Computed values

ordered Sn₀.₅Si₀.₅S₂ in F4̄3m, #216 by MACE-MPA-0 (machine-learned potential) => energy of formation 0.00 eV per atom
CoCs₃F₆ in Fm3̄m, #225 by r2SCAN+rVV10 (remark: not the ground state) => largest spin moment on one atom 3.101 μB
ZrNbZn2 in Amm2 by r2SCAN => volume 17.5 Å³ per atom
Ca4P2O in I4/mmm by PBEsol => lowest optical phonon at the zone centre (negative if imaginary) 103.0 cm⁻¹
Ge2SSe in Pm, +2% biaxial strain in the (001) plane by r2SCAN => theoretical smallest direct gap 1.436 eV [measured: unstrained Ge2SSe (alloy, Pnma): smallest direct gap = 1.38 eV (polarised absorption and photoreflectance)]
Sn2V4C3Ge3 in P3m1 by PBEsol => net moment 0.23 μB per atom
InNiAuMn in P4̄3m, #215 by PBE => density of states within about 0.4 eV of the Fermi level 0.474 states/eV per atom, spin polarisation near the Fermi level -6.71 %, largest spin moment on one atom 3.533 μB
CsCu2Br3 in Cmcm by HSEsol => theoretical band gap 2.96 eV [measured: optical gap = 3.89 eV (powder, photoluminescence excitation peak at room temperature)]
cristobalite-type boron phosphate in I4̄, #82, biaxial ε∥ = -3%, (001) plane by HSE06@PBE => theoretical band gap 9.37 eV
Co4AlGe3 in R3 by MACE-MPA-0 (machine-learned potential) => bulk modulus 172 GPa
arsenic(III) iodide in R3̄, #148, at 1 gigapascals by PBEsol+D3 => hole mass (harmonic mean over directions) 0.918 m_e
ordered Zr₀.₅Ti₀.₅C in R3̄m, #166 by MACE-MPA-0 (machine-learned potential) => volume 11.8 Å³ per atom
SnSi₅ in Cmc2₁, #36 by SevenNet-l3i5 (machine-learned potential) (remark: without LO-TO splitting) => top optical phonon 467 cm⁻¹
Cu₂Ni₂N in P4/mmm, #123, +0.8% uniaxial strain parallel to [110] by r2SCAN+rVV10 => net moment 0.14 μB per atom
ordered Ba₀.₅Ca₀.₅TiO₃ in Amm2, #38 by r2SCAN => lattice constant a 7.819 Å, lattice constant b 5.578 Å, lattice constant c 5.617 Å, density 5.004 g/cm³, mean distance to the nearest neighbour 2.039 Å, shortest distance from Ba to its first shell of neighbours 2.754 Å
NaBiTi2O6 in R3, +0.8% uniaxial strain along [0001] by PBEsol => energy relative to the unstrained cell 0.362 meV/atom, uniaxial stress, positive in tension 1.234 GPa